HgMn3Se3Te [P3m1]
functional: HISS
remark: not the ground state
maximum local spin moment: 4.658 μB

FeCdGe2As4 [I-4]
functional: HSE06 hybrid DFT
maximum local spin moment: 3.449 μB

CuSnGeO5 [C2/c]
functional: GGA-PBEsol
maximum local spin moment: 0.592 μB

K2NiF4-type Sr2CrO4, ↑↑ spin arrangement
functional: HSE06 hybrid DFT
maximum local spin moment: 1.642 μB

Mg4Fe6MoO16 [Fmm2]
functional: PBE+U
maximum local spin moment: 4.210 μB

FeTeCl7 [P1], at 2 GPa
functional: r2SCAN+D3(BJ)
maximum local spin moment: 3.853 μB

Li2NiO2 [P-3m1], spins parallel
functional: PBEsol+U
maximum local spin moment: 1.716 μB

NiTa2Br12 [P-1]
functional: PBEsol+SOC
maximum local spin moment: 1.297 μB
largest single-atom μ_orb (magnitude): 0.111 μB

La2Mn2O5 [Pbam], +3% shear strain between [001] and [010]
functional: r2SCAN meta-GGA
maximum local spin moment: 3.858 μB
strain energy: 2.446 meV atom⁻¹
σ_shear: 2.019 GPa

Gd2OS2 [P2_1/c]
functional: PBE+U
maximum local spin moment: 6.860 μB

Fe4CoSe8 [C2/m]
functional: HISS
maximum local spin moment: 3.267 μB

Cr2GaN [R-3m]
functional: HSE06 hybrid DFT
maximum local spin moment: 2.988 μB
observed: Cr2GaN (P63/mmc): ordered moment = 1.56 μB (for Cr, 6 K, neutron powder diffraction)

wolframite-type NiMoO4, uniaxial [010] strain of +0.8%
functional: GGA-PBEsol
maximum local spin moment: 1.460 μB
strain energy: 0.307 meV atom⁻¹
uniaxial stress (+ tensile, − compressive): 1.362 GPa
observed: unstrained NiMoO4 (C2/m): ordered moment = 1.45 μB (for Ni, 1.5 K, neutron powder diffraction)

Rb4RuO4 [C2/m]
functional: PBEsol+SOC
maximum local spin moment: 1.235 μB
largest single-atom μ_orb (magnitude): 0.031 μB

K2SrMnV2O8 [P-3m1]
functional: HSE06 hybrid DFT
maximum local spin moment: 4.570 μB

FePO4 [C2]
functional: LC-ωPBE
maximum local spin moment: 4.219 μB
observed: FePO4 (Pnma): ordered moment = 4.15 μB (for Fe, at 2 K, by neutron diffraction, on a powder)

Fe4Se5 [Cmcm]
functional: HSE06 hybrid DFT
remark: not the ground state; doubtful: the result may owe much to the strain of another method's geometry
maximum local spin moment: 3.172 μB

OsCl4 [Cmmm], +1% biaxial strain in the (001) plane
functional: rev-vdW-DF2
maximum local spin moment: 1.276 μB
strain energy: 0.029 meV atom⁻¹
mean biaxial stress (tension positive): 0.330 GPa

Cu2MnGeS4 [I-42m], +2% biaxial strain in the (001) plane
functional: r2SCAN meta-GGA
maximum local spin moment: 4.348 μB
median photon energy of the optical transitions: 4.881 eV
strain energy: 4.057 meV atom⁻¹
mean biaxial stress (tension positive): 1.771 GPa
observed: unstrained Cu2MnGeS4 (Pmn21): ordered moment = 4.3 μB (for Mn, neutron diffraction)

MnGe2SeTe2 [I4/mmm]
functional: HSE06 hybrid DFT
remark: not the ground state
maximum local spin moment: 4.702 μB

GdNbO4 [C2/c], (001) plane strained biaxially by +3%, remaining dimensions unchanged
functional: PBEsol+U+SOC
maximum local spin moment: 6.810 μB
largest single-atom μ_orb (magnitude): 0.008 μB

FeOI [P2/c]
functional: B1WC
maximum local spin moment: 3.927 μB

BaRhSO6 [P312], +2.25% shear strain between [0001] and [11-20]
functional: r2SCAN meta-GGA
maximum local spin moment: 0.560 μB
strain energy: -2.186 meV atom⁻¹
σ_shear: 0.601 GPa

CsRbV2F8 [P4/nmm]
functional: r2SCAN meta-GGA
maximum local spin moment: 1.840 μB

TiAlO3 [R-3], under biaxial strain of +1% in the (0001) plane
functional: HSE06 hybrid DFT
maximum local spin moment: 0.862 μB

CsLiFeS2 [Cmme], ↑↑ spin arrangement
functional: TASK
maximum local spin moment: 3.470 μB

VTe [Cmcm], at the lattice parameters of VSe
functional: HSE06 hybrid DFT
maximum local spin moment: 2.366 μB

KMnF3 [I4/mcm], -3% uniaxial strain along [001]
functional: PBEsol+U
remark: not the ground state
maximum local spin moment: 4.660 μB
observed: KMnF3 (Pnma): ordered moment = 4.8 μB (for Mn, give or take 0.2, at 10 K, by neutron diffraction, on a powder)

TiMnO4 [P2_1/c]
functional: LMBJ
maximum local spin moment: 2.510 μB

LuVPO [Pmma]
functional: HSE06 hybrid DFT
maximum local spin moment: 2.166 μB

Rb2UBr6 [Fm-3m], (001) plane strained biaxially by +4.5%, remaining dimensions unchanged
functional: PBEsol+SOC
maximum local spin moment: 1.658 μB
largest single-atom μ_orb (magnitude): 3.332 μB

Y2Ru2O7 [Fd-3m], under biaxial strain of -1% in the (001) plane
functional: HSE06 hybrid DFT
remark: doubtful: the run may have ended in a false, metastable or unconverged electronic or spin state
maximum local spin moment: 0.069 μB
observed: unstrained Y2Ru2O7 (cubic pyrochlore, Fd-3m): ordered moment = 1.36 μB (for Ru, neutron powder diffraction)